1. orthorhombic NpTa3O10 in Fddd: r2SCAN+U V/N 14 Å3/atom
2. rhombohedral Cs3Rb3MnCl8 in R-3m: r2SCAN+U+rVV10 V/N 38 Å3/atom
3. monoclinic LiNd2RhO6 in P2_1/c: r²SCAN V/N 12 Å3/atom
4. Mg5GaSn in P4/mmm: r²SCAN V/N 22 Å3/atom
5. Sr2CuSbS5 in Cmc21: r²SCAN V/N 23 Å3/atom
6. monoclinic CoCrI6 in C2/c: r2SCAN+U+rVV10 V/N 33 Å3/atom
7. In5S8 in F-43m: r²SCAN V/N 24 Å3/atom
8. tetragonal ThCo2Si2 in I4/mmm: r²SCAN V/N 16 Å3/atom
9. Mg3Co2P2 in Cmcm: r²SCAN V/N 14 Å3/atom
10. rhombohedral Fe3Sb(PO4)6 in R3: r2SCAN+U V/N 13 Å3/atom
11. trigonal Ba2H2Se in P-3m1: r2SCAN+rVV10 V/N 27 Å3/atom
12. monoclinic Au4InSn3 in P2/c: r²SCAN V/N 23 Å3/atom
13. monoclinic C14H15NOS in Pc: r2SCAN+rVV10 V/N 9 Å3/atom
14. monoclinic Au3Ge2Sb2 in C2/m: r²SCAN V/N 23 Å3/atom
15. monoclinic CaPtGe in P2_1/c: r²SCAN V/N 21 Å3/atom [expt.: CaPtGe (Pnma): volume = 19.59 Å³/atom (diffraction)]
16. tetragonal CrPd5Ag2 in I4/mmm: r²SCAN V/N 15 Å3/atom
17. cubic VMn2Fe in F-43m: r²SCAN V/N 14 Å3/atom
18. orthorhombic Ti5Ga2Sb2 in Cmce: r²SCAN V/N 18 Å3/atom
19. cubic Sc4CuAg in F-43m: r²SCAN V/N 21 Å3/atom
20. monoclinic Ca3Cu2Ni(PO4)4 in P2_1: r2SCAN+U V/N 12 Å3/atom
21. tetragonal CrZrTaO6 in P4_2nm: r2SCAN+U V/N 12 Å3/atom
22. tetragonal Ca8AuBi5 in I-4: r2SCAN+rVV10 V/N 31 Å3/atom
23. tetragonal ZrAl2Si in I-4m2: r²SCAN V/N 16 Å3/atom
24. trigonal Ga2HfF6 in P-3m1: r2SCAN+rVV10 V/N 18 Å3/atom
25. tetragonal Zr2AgAu2 in P4/mbm: r²SCAN V/N 20 Å3/atom
26. LaMnRuAs2 in I-4m2: r²SCAN V/N 19 Å3/atom
27. monoclinic PbAlCl5 in C2/c: r2SCAN+rVV10 V/N 32 Å3/atom
28. trigonal La2Au2SnSi in P3m1: r²SCAN V/N 25 Å3/atom
29. TbErCl6 in C2: r2SCAN+rVV10 V/N 30 Å3/atom
30. monoclinic C4H6NiO6 in P2_1/c: r2SCAN+U+rVV10 V/N 9 Å3/atom [expt.: volume = 9.56 Å³/atom (298 K, diffraction)]
31. Zr2Cr4Al3C3 i-MAX phase: r²SCAN V/N 13 Å3/atom
32. tetragonal SrPd4P2 in P4_2/mnm: r²SCAN V/N 17 Å3/atom